DFT results

We ran PET-OMat-S (machine-learned potential) on Ca2MgS3 in P-3m1 and found that its V/N is 21.4 A^3/atom.

We ran r2SCAN+SOC on tetragonal CuIn$_{2}$Pd$_{3}$ in P4/mmm and found that its V/N is 16.0 A^3/atom.

We ran PBEsol on tetragonal As$_{3}$Ca$_{2}$Cu$_{4}$Si in P-4m2 and found that its V/N is 16.7 A^3/atom.

We ran GAM on chalcopyrite AgAlS$_{2}$ in I-42d and found that its V/N is 22.4 A^3/atom. In experiments on it, the volume is 20.80 Å³/atom (diffraction).

We ran PET-OMAD-S (machine-learned potential) on orthorhombic BaF$_{4}$Mg in Cmcm and found that its V/N is 14.2 A^3/atom. As measured, BaF4Mg (Cmc21) has a volume of 14.50 Å³/atom (200 K, diffraction).

We ran LDA on trigonal Si$_{2}$Te$_{3}$ in P-31m and found that its V/N is 26.7 A^3/atom.

When monoclinic AsCd$_{2}$Ge$_{2}$P$_{3}$ in C2 is calculated with GAM, the V/N is 24.2 A^3/atom.

When orthorhombic Al$_{5}$Cu$_{2}$Ni$_{2}$Ru in Amm2 is calculated with PBEsol, the V/N is 12.5 A^3/atom.

We ran r2SCAN on orthorhombic F$_{2}$HNa in Pnnm and found that its V/N is 10.7 A^3/atom. When F2HNa (R-3m) is measured, the volume is 11.98 Å³/atom (diffraction).

When Nb5W2 in I4/mmm is calculated with r2SCAN, the V/N is 17.3 A^3/atom.

We ran r2SCAN+D3(BJ) on SrMgBiI in R-3m and found that its V/N is 36.8 A^3/atom.

We ran HSE06 on tetragonal BaSe$_{2}$Zn in P4$_{2}$/m and found that its V/N is 35.8 A^3/atom.

When tetragonal AlIrRhW in I4/mmm is calculated with HSE06, the V/N is 13.9 A^3/atom.

We ran PET-MAD-S 1.6+D3(BJ) (machine-learned potential) on tetragonal ClCs$_{4}$FGa$_{2}$H$_{8}$ in I4/mmm and found that its V/N is 23.6 A^3/atom.

We ran HSE12 on monoclinic Ga$_{2}$La$_{2}$Zn$_{3}$ in C2/m and found that its V/N is 22.0 A^3/atom.

We ran SevenNet-l3i5 (machine-learned potential) on Y8ZnAl2 in C2/m (remark: doubtful: it relaxed to a cell whose proportions differ from the given one's by over 8%) and found that its V/N is 27.5 A^3/atom.

When SrMg2P2O8 in P-3 is calculated with HSE06, the V/N is 14.4 A^3/atom.

When Ti4Co5Ag in P4/mmm is calculated with PET-OMat-S (machine-learned potential), the V/N is 13.4 A^3/atom.

When triclinic Ag$_{5}$Au$_{3}$O$_{8}$ in P-1 is calculated with r2SCAN, the V/N is 15.1 A^3/atom.

We ran HSE06 on Al$_{2}$MgO$_{4}$ spinel and found that its V/N is 9.4 A^3/atom. In the lab, it shows a volume of 9.87 Å³/atom (diffraction).

When monoclinic Cu$_{6}$Ni$_{5}$Rh in P2/m is calculated with SevenNet-l3i5 (machine-learned potential), the V/N is 11.6 A^3/atom.

We ran r2SCAN on cubic Fe$_{6}$GaGe in Fm-3m and found that its V/N is 12.1 A^3/atom.

When tetragonal AgBaCuSb$_{2}$ in P4/nmm is calculated with PET-OMat-S (machine-learned potential), the V/N is 25.6 A^3/atom.

When orthorhombic IrLa$_{3}$O$_{7}$ in Cmcm is calculated with r2SCAN, the V/N is 14.5 A^3/atom.